DFT results

When L10 GaTi is calculated with DFT (PBE), the average volume per atom is 15.7 A^3/atom.

When SRO [Imma, no. 74] (under +1.5% shear between [010] and [100]) is calculated with DFT (PBEsol), the calculated VBM–CBM gap is 0.00 eV. When unstrained SrRuO3 (Pnma) is measured, the band gap is 0 eV (a metal, no gap).